At the BEEF-vdW level, the Sc-Ti-W compound ScTiW₄ (F4̄3m, #216) shows a ΔE_f of 0.08 eV per atom.
At the evGW@r2SCAN level, the rubidium barium arsenide RbBaAs (P6₃/mmc, #194) (on the lattice of KBaAs) shows a computed smallest direct gap of 1.814 eV.
At the r2SCAN meta-GGA level, BaSI (Immm, #71) (remark: without LO-TO splitting) shows a highest-frequency Γ mode without LO–TO splitting of 488 cm^-1.
According to PET-OMAD-S+D3(BJ) (machine-learned potential), GeNH₆F (R3m, #160) has a lowest zone-centre optic mode frequency (negative when imaginary) of -205.3 cm^-1.
According to DFT (PBEsol), the nickel aluminum phosphide NiAlP (F4̄3m, #216) (remark: without LO-TO splitting) has a highest-frequency Γ mode without LO–TO splitting of 320 cm^-1.
At the revTPSS level, the rubidium sodium indium bromide Rb₂NaInBr₄ (P2/m, #10) shows a computed bandgap energy of 3.01 eV.
Experimentally, GaSe (P63mc) has a band gap of 2.3 eV (film, 3 layers, 77 K, scanning tunnelling spectroscopy). According to rVV10, δ-GaSe (P63mc) (-2% uniaxial strain along [1-100]) has a computed bandgap energy of 0.49 eV.
According to DFT (PBEsol), the yttrium titanium nitride Y₃TiN₄ (Cmmm, #65) has a lowest zone-centre optic mode frequency (negative when imaginary) of 82.91 cm^-1.